Computed values

1. BaAs2O6 (space group C2/c): r²SCAN average volume per atom 14.3 Å³/atom
2. Pb₀.₆₁₉Ba₀.₃₈₁TiO₃ (space group P4mm), random mixed crystal: r²SCAN average volume per atom 13.0 Å³/atom
3. YPSe₂S₂ (space group P1̄): r2SCAN+rVV10 average volume per atom 24.9 Å³/atom
4. double perovskite Ca₂NiWO₆: r2SCAN+U average volume per atom 11.5 Å³/atom [experimental value: volume 11.50 Å³/atom (diffraction)]